{"compound": "ZrTiN2O", "space_group": "Cm", "system": "-0.8% uniaxial strain along [100]", "method": "MACE-MPA-0 (machine-learned potential)", "volume [Å3/atom]": 11.4}
{"compound": "Sc3InN4", "space_group": "R-3m", "system": "uniaxially strained by -1.5% along [0001]", "method": "PET-OMAD-S+D3(BJ) (machine-learned potential)", "volume [Å3/atom]": 11.1}
{"compound": "cubic TlBr", "space_group": "Pm-3m", "method": "TPSS", "volume [Å3/atom]": 31.9, "measured": "volume = 31.52 Å³/atom (diffraction)"}
{"compound": "rock-salt HfN", "space_group": "Fm-3m", "method": "PBEsol", "volume [Å3/atom]": 11.4, "measured": "volume = 11.53 Å³/atom (diffraction)"}
{"compound": "cubic BaZrO3", "space_group": "Pm-3m", "method": "PBEsol", "volume [Å3/atom]": 14.7, "measured": "volume = 14.73 Å³/atom (diffraction)"}
{"compound": "NiCu2AuSn2", "space_group": "I4mm", "method": "PET-OMat-S (machine-learned potential)", "volume [Å3/atom]": 16.9}
{"compound": "Pt", "method": "optB86b-vdW", "volume [Å3/atom]": 15.4, "measured": "volume = 15.08 Å³/atom (diffraction)"}
{"compound": "cuprite Cu2O", "system": "(110) plane strained biaxially by -1.2%", "method": "MACE-MPA-0 (machine-learned potential)", "volume [Å3/atom]": 13.1, "measured": "unstrained Cu2O (Pn-3m): volume = 12.96 Å³/atom (diffraction)"}
{"compound": "NbZr3O8", "space_group": "P-4m2", "system": "(001) plane strained biaxially by -3%", "method": "PBEsol", "volume [Å3/atom]": 10.4}
{"compound": "BaCaOSe", "space_group": "P4/mmm", "method": "PBE", "volume [Å3/atom]": 25.6}
{"compound": "GeSi7", "space_group": "P-43m", "system": "uniaxially strained by +1% along [111]", "method": "MACE-MPA-0 (machine-learned potential)", "volume [Å3/atom]": 20.9}
{"compound": "cubic VC", "method": "PBEsol", "volume [Å3/atom]": 8.7, "measured": "volume = 9.14 Å³/atom (diffraction)"}